Calculated properties

| crystal | symmetry | case | theory | average volume per atom [A^3/atom] | experimental value |
|---|---|---|---|---|---|
| LiLa2TaO6 | P21/c | at 6 GPa | r2SCAN | 12 | - |
| tin(IV) oxide | Pbca, #61 | - | PBEsol | 13 | SnO2 (P42/mnm): volume = 11.92 Å³/atom (diffraction) |
| Ta₂Al₃ | Cmcm, #63 | at 15 GPa | PET-OMat-S (machine-learned potential) | 15 | - |
| Fe₂CrCSn | P4/mmm, #123 | -1% biaxial strain in the (001) plane | PBEsol | 11 | - |